{"formula": "monoclinic Ca₂Nb₂O₇", "sg": "Cc", "xc": "r2SCAN, of the electrons alone, at long wavelengths", "optical anisotropy Δn": 0.015, "index of refraction": 2.214, "measured": "Ca2Nb2O7 (phase not stated): refractive index 2.16 (single crystal, middle principal value)"}
{"formula": "orthorhombic ScSbS₃", "sg": "Pnma", "xc": "r2SCANh, of the electrons alone, at long wavelengths", "optical anisotropy Δn": 0.083, "index of refraction": 2.937}
{"formula": "monoclinic Cs₂Hf₃O₆(O₂)", "sg": "P2₁/m", "xc": "r2SCAN0, of the electrons alone, at long wavelengths", "optical anisotropy Δn": 0.087, "index of refraction": 1.717}
{"formula": "tetragonal BeCrO₄", "sg": "I4̄", "xc": "r2SCAN+U, of the electrons alone, at long wavelengths", "optical anisotropy Δn": 0.002, "index of refraction": 1.768}
{"formula": "monoclinic MgW₂O₇", "sg": "P2₁/m", "xc": "r2SCANh, of the electrons alone, at long wavelengths", "optical anisotropy Δn": 0.253, "index of refraction": 1.859}
{"formula": "3R-BN", "xc": "r2SCAN, of the electrons alone, at long wavelengths", "optical anisotropy Δn": 0.503, "index of refraction": 1.928, "measured": "BN (hexagonal layered (hBN), P63/mmc): size of the birefringence 0.9 (single crystal, at 250 nm, optically negative, imaging spectroscopic ellipsometry); BN (phase not stated): refractive index 2.117 (at 589 nm, cation coordination 4, mean if anisotropic)"}
{"formula": "cubic HfW₂O₈", "xc": "r2SCAN, of the electrons alone, at long wavelengths", "optical anisotropy Δn": 0.000, "index of refraction": 1.819}
{"formula": "monoclinic TiPoO₄", "sg": "C2/c", "xc": "r2SCANh, of the electrons alone, at long wavelengths", "optical anisotropy Δn": 0.133, "index of refraction": 2.592}
{"formula": "tetragonal CrNbO₄", "sg": "P4̄2₁m", "xc": "PBEsol+U, of the electrons alone, at long wavelengths", "optical anisotropy Δn": 0.124, "index of refraction": 2.610}
{"formula": "monoclinic BaTi₂O₃F₄", "sg": "C2/m", "xc": "r2SCANh, of the electrons alone, at long wavelengths", "optical anisotropy Δn": 0.199, "index of refraction": 1.876}
{"formula": "trigonal Na₂HfF₆", "sg": "P3̄m1", "xc": "r2SCAN0, of the electrons alone, at long wavelengths", "optical anisotropy Δn": 0.004, "index of refraction": 1.371}
{"formula": "PbTiO3", "sg": "R3m", "xc": "r2SCANh, of the electrons alone, at long wavelengths", "optical anisotropy Δn": 0.159, "index of refraction": 2.493, "measured": "PbTiO3 (P4mm): refractive index 2.668 (ceramic, at 633 nm, 300 K, ellipsometry)"}
{"formula": "monoclinic Sr₂PaP₃", "sg": "C2/c", "xc": "r2SCAN, of the electrons alone, at long wavelengths", "optical anisotropy Δn": 0.337, "index of refraction": 3.241}
{"formula": "monoclinic GeSbSe₂F", "sg": "C2/m", "xc": "HSE06+D3, of the electrons alone, at long wavelengths", "optical anisotropy Δn": 0.693, "index of refraction": 3.194}
{"formula": "monoclinic Cs₂RbHf₃Ge₃SbO₁₆", "sg": "Cc", "xc": "r2SCANh, of the electrons alone, at long wavelengths", "optical anisotropy Δn": 0.011, "index of refraction": 1.574}
{"formula": "monoclinic HgZn₄Si₅As₁₀", "sg": "C2", "xc": "r2SCANh, of the electrons alone, at long wavelengths", "optical anisotropy Δn": 0.015, "index of refraction": 3.288}
{"formula": "SrMg2Al2N4", "sg": "P4/m", "xc": "HSE06, of the electrons alone, at long wavelengths", "optical anisotropy Δn": 0.049, "index of refraction": 2.159}
{"formula": "CuBe4O5", "sg": "P-4m2", "xc": "HSE06, on the structure from r2SCAN+U, of the electrons alone, at long wavelengths", "optical anisotropy Δn": 0.003, "index of refraction": 1.857}
{"formula": "triclinic MgAl₄Te₇", "sg": "P1", "xc": "HSEsol, of the electrons alone, at long wavelengths", "optical anisotropy Δn": 0.038, "index of refraction": 2.588}
{"formula": "monoclinic CsRbSiO₃", "sg": "C2/m", "xc": "PBE0, of the electrons alone, at long wavelengths", "optical anisotropy Δn": 0.037, "index of refraction": 1.574}
{"formula": "trigonal LiCaCuSiS₄", "sg": "P3₁", "xc": "r2SCAN, of the electrons alone, at long wavelengths", "optical anisotropy Δn": 0.004, "index of refraction": 2.268}
{"formula": "orthorhombic Hf₂(CN₂)F₆", "sg": "I222", "xc": "r2SCANh, of the electrons alone, at long wavelengths", "optical anisotropy Δn": 0.311, "index of refraction": 1.795}
{"formula": "baddeleyite-type HfO₂", "xc": "PBE0, of the electrons alone, at long wavelengths", "optical anisotropy Δn": 0.074, "index of refraction": 2.061, "measured": "HfO2 (monoclinic, P21/c): refractive index 1.88 (film, at 630 nm, sputtered 120 min, 410 nm thick, spectrophotometry)"}
{"formula": "pseudobrookite-type Sc₂TiO₅", "xc": "r2SCAN, of the electrons alone, at long wavelengths", "optical anisotropy Δn": 0.065, "index of refraction": 2.107}
{"formula": "monoclinic LaAcBe₂O₅", "sg": "Cc", "xc": "r2SCAN, of the electrons alone, at long wavelengths", "optical anisotropy Δn": 0.058, "index of refraction": 2.030}
{"formula": "monoclinic BeAlF₅", "sg": "C2/c", "xc": "r2SCAN, of the electrons alone, at long wavelengths", "optical anisotropy Δn": 0.006, "index of refraction": 1.371}
{"formula": "orthorhombic LaSiN₂F", "sg": "C222₁", "xc": "r2SCANh, of the electrons alone, at long wavelengths", "optical anisotropy Δn": 0.113, "index of refraction": 2.068}
{"formula": "rock-salt AlN", "xc": "r2SCAN, of the electrons alone, at long wavelengths", "optical anisotropy Δn": 0.000, "index of refraction": 2.179, "measured": "AlN (phase not stated): refractive index 2.2 (visible light)"}
{"formula": "NaInTe2", "sg": "I4/mcm", "xc": "r2SCAN, of the electrons alone, at long wavelengths", "optical anisotropy Δn": 0.489, "index of refraction": 2.862}
{"formula": "tetragonal Cs₅Ta₂Nb₃O₁₀F₁₀", "sg": "I4/m", "xc": "r2SCAN, of the electrons alone, at long wavelengths", "optical anisotropy Δn": 0.353, "index of refraction": 1.844}
{"formula": "monoclinic LiYMgWN₄", "sg": "Pc", "xc": "r2SCAN, of the electrons alone, at long wavelengths", "optical anisotropy Δn": 0.105, "index of refraction": 2.260}
{"formula": "triclinic B₂P₂O₇F₂", "sg": "P1̄", "xc": "r2SCAN, of the electrons alone, at long wavelengths", "optical anisotropy Δn": 0.064, "index of refraction": 1.538}